We ran MS2 on tetragonal CdPd5 (P4/mmm, #123) and found that its DOS within ~0.2 eV of EF is 1.205 states/eV per atom. When rhombohedral In3B2AsSb4 (R3m, #160) is calculated with PBEsol, the cell volume per atom is 26 Å3/atom. When tetragonal Al2TeSe4 (I4/m, #87) (-1% uniaxial strain parallel to [110]) is calculated with PBEsol, the cell volume per atom is 25 Å3/atom. We ran HSE06 on rhombohedral Y6TeO12 (R-3, #148) and found that its cell volume per atom is 13 Å3/atom. When orthorhombic AlSc6YN8 (Cmmm, #65) is calculated with HSE06, the calculated electronic band gap is 1.1 eV. We ran MACE-MPA-0 (machine-learned potential) on rhombohedral Ga7As4Sb3 (R3m, #160) (at a pressure of 2 GPa) and found that its frequency of the lowest Γ-point optical mode (negative values denote imaginary frequencies) is 26.75 1/cm. We ran HISS on orthorhombic GaAl2Ag3Au3Y3 (Imm2, #44) and found that its cell volume per atom is 20 Å3/atom. We ran PBEsol on rhombohedral ordered Sn0.6Si0.3Ge0.1 (R3m, #160) and found that its frequency of the lowest Γ-point optical mode (negative values denote imaginary frequencies) is 29.31 1/cm. When cubic Al2Li (Fm-3m, #225) is calculated with PET-OMat-S (machine-learned potential), the cell volume per atom is 18 Å3/atom. We ran sX-LDA on trigonal Sn2ZrS5Se (P3m1, #156) ((0001)-plane biaxial strain: -1.6%) and found that its calculated electronic band gap is 0.9 eV. When Cu7Si (Fm-3m) (+0.5% uniaxial strain along [110]) is calculated with HSE06, the cell volume per atom is 12 Å3/atom. When tetragonal AlZn2LiS4 (I-42m, #121) is calculated with vdW-DF-cx (remark: doubtful: it includes the strain energy of another functional's geometry), the enthalpy of formation is -1.1 eV per atom. When trigonal Mo2N (P-31m, #162) is calculated with PBEsol, the ρab (phonon-limited, 300 K) is 45.82 μΩ·cm, the c-axis electron-phonon resistivity at 300 K is 50.61 μΩ·cm, the λep is 0.930 and the electronic mean free path at T = 300 K is 2.408 nm. When Li2O (P42/mnm) (-1.5% uniaxial strain along [100]) is calculated with PBEsol+D3(BJ), the cell volume per atom is 9 Å3/atom. When unstrained Li2O (Fm-3m) is measured, the volume is 8.26 Å³/atom (diffraction). When rhombohedral Zn3CdMgS5 (R3m, #160) (-2% uniaxial strain parallel to [1-100]) is calculated with MACE-MPA-0 (machine-learned potential), the cell volume per atom is 22 Å3/atom. We ran MACE-MPA-0 (machine-learned potential) on tetragonal Ga3Fe (P4_2/mnm, #136) and found that its cell volume per atom is 16 Å3/atom. In experiments on it, the volume is 16.12 Å³/atom (diffraction). When Ti4Co7Ni (P2/m) (at 5 GPa) is calculated with r²SCAN, the cell volume per atom is 12 Å3/atom. We ran HSE06 on monoclinic CsI2 (C2/m, #12) and found that its calculated minimum vertical band gap is 2.346 eV. We ran HSE06 on orthorhombic ordered Sn0.1Si0.9 (Imm2, #44) and found that its calculated electronic band gap is 0.7 eV. When monoclinic AuAgPt2 (P2/m, #10) ((001)-plane biaxial strain: +2%) is calculated with HSE06, the frequency of the lowest Γ-point optical mode (negative values denote imaginary frequencies) is 72.38 1/cm. When rhombohedral YAg2NaCl6 (R-3, #148) is calculated with GW (G0W0@HSE06), the calculated electronic band gap is 5.9 eV. We ran r²SCAN on monoclinic Ta2Ba2O7 (C2/m, #12) and found that its ρ is 5.692 g/cm³, its average nearest-neighbor distance is 2.004 Å, its cell length a is 6.845 Å, its b-axis lattice constant is 11.15 Å, its cell parameter along the c axis is 5.892 Å and its cell angle beta (conventional cell) is 103.8 deg. When orthorhombic In4S4TeSe (Imm2, #44) is calculated with r2SCAN+D3(BJ), the highest zone-center phonon frequency of the computed cell is 352.2 1/cm and the formation energy referenced to the I41md phases of In2S2Te and In2S2Se is 0.935 meV per atom. We ran LDA on orthorhombic ScGe (Cmcm, #63) (remark: without LO-TO splitting) and found that its highest phonon wavenumber at q = 0 (without LO–TO splitting) is 273 1/cm. When orthorhombic ordered Sn0.125Ge0.625Si0.25 (Cmm2, #35) ((001)-plane biaxial strain: +1.5%) is calculated with GFN1-xTB (tight binding), the DOS within ~0.2 eV of EF is 0.041 states/eV per atom, the elastic strain energy is 3.387 meV per atom and the half-trace of the in-plane stress tensor (compression negative) is 1.451 GPa. When monoclinic Mo3SSe4Te (Cm, #8) (under biaxial strain of -3.6% in the (100) plane, other dimensions fixed) is calculated with r2SCAN+D3(BJ), the half-trace of the in-plane stress tensor (compression negative) is -7.188 GPa. When trigonal Sr2BaAs2 (P-3m1, #164) is calculated with N12, the static relative permittivity is 18. When cuprite Cu2O ((110)-plane biaxial strain: +3%) is calculated with rigid-ion Morse (force field), the elastic strain energy is 5.670 meV per atom and the half-trace of the in-plane stress tensor (compression negative) is 2.494 GPa. We ran optB86b-vdW on ScAu4In (Cmmm) (remark: doubtful: it includes the strain energy of another functional's geometry) and found that its enthalpy of formation is -0.5 eV per atom. We ran r²SCAN on tetragonal MgGa2ZnBa (I-4m2, #119) and found that its DOS within ~0.2 eV of EF is 0.410 states/eV per atom, its Drude plasma energy ħω_p averaged over directions is 4.860 eV, its intraband plasma frequency ωp (E ∥ ab) is 4.536 eV, its intraband plasma frequency ωp (E ∥ c) is 5.450 eV, its directionally averaged resistivity–mean free path product is 16.03 10⁻¹⁶ Ω m² and its ρ0λ within the basal plane is 17.33 10⁻¹⁶ Ω m². When B2 AlNi (Pm-3m, #221) (+6.75% [001]/[110] shear strain) is calculated with PBEsol, the DOS within ~0.2 eV of EF is 0.412 states/eV per atom, the ⟨vF⟩ is 7.095 10⁵ m/s, the elastic strain energy is 22.41 meV per atom and the τ is 8.909 GPa. When NiAs-type CuSn ((0001)-plane biaxial strain: -1%) is calculated with MS-B86bl, the DOS within ~0.2 eV of EF is 0.321 states/eV per atom, the ⟨vF⟩ is 11.68 10⁵ m/s, the elastic strain energy is 3.278 meV per atom and the half-trace of the in-plane stress tensor (compression negative) is -1.722 GPa.